Simulation summary

Q: What does r2SCAN+rVV10 give for Ca2ZrPbO6 in P21/c (remark: doubtful)?
A: The direction-averaged hole mass m_h (harmonic mean) is 1.236 m0.

Q: What does PET-OMat-S (machine-learned potential) give for AgInTe2 in I-42d?
A: The formation energy per atom is -0.3 eV atom⁻¹.
In experiments on it, the formation enthalpy is -115 kJ/mol (at 298 K, by electromotive force measurements).